Q: What does DFT (LDA) give for Sr2Pd2GeP [P-6m2] (compare: mixture)?
A: The LDA equilibrium volume is 21.92 Å^3/atom and the LDA formation energy is -0.888 eV per atom.

Task: estimate the DFT (LDA) result for Li3Cu2SbO6 [C2/c] (compare: mixture).
Answer: LDA equilibrium volume 9.26 Å^3/atom, LDA formation energy -1.642 eV per atom and maximum local magnetic moment (LDA) 0.00 Bohr magnetons

In experiments on ScS (Fm-3m), the volume is 17.23 Å³/atom (diffraction) and the formation enthalpy is -413 kJ/mol (powder, 298 K, mass-loss Knudsen effusion).
Task: estimate the DFT (LDA) result for rock-salt ScS [Fm-3m] (compare: structure).
Answer: LDA equilibrium volume 16.56 Å^3/atom and LDA formation energy -2.104 eV per atom

Experimentally, YC2 (I4/mmm) has a volume of 13.95 Å³/atom (diffraction) and a formation enthalpy of -0.39 eV/atom (298 K).
Q: What does DFT (LDA) give for tetragonal YC2 [I4/mmm] (compare: mixture)?
A: The LDA equilibrium volume is 13.13 Å^3/atom and the LDA formation energy is -0.224 eV per atom.

Task: estimate the DFT (LDA) result for rhodium oxyhydroxide [R3m] (compare: structure).
Answer: LDA equilibrium volume 8.84 Å^3/atom and LDA formation energy -1.146 eV per atom

In experiments on CaNiN (P42/mmc), the volume is 14.98 Å³/atom (diffraction).
Task: estimate the DFT (LDA) result for calcium nickel nitride [P4/mmm] (compare: structure).
Answer: LDA equilibrium volume 13.98 Å^3/atom and LDA formation energy -0.877 eV per atom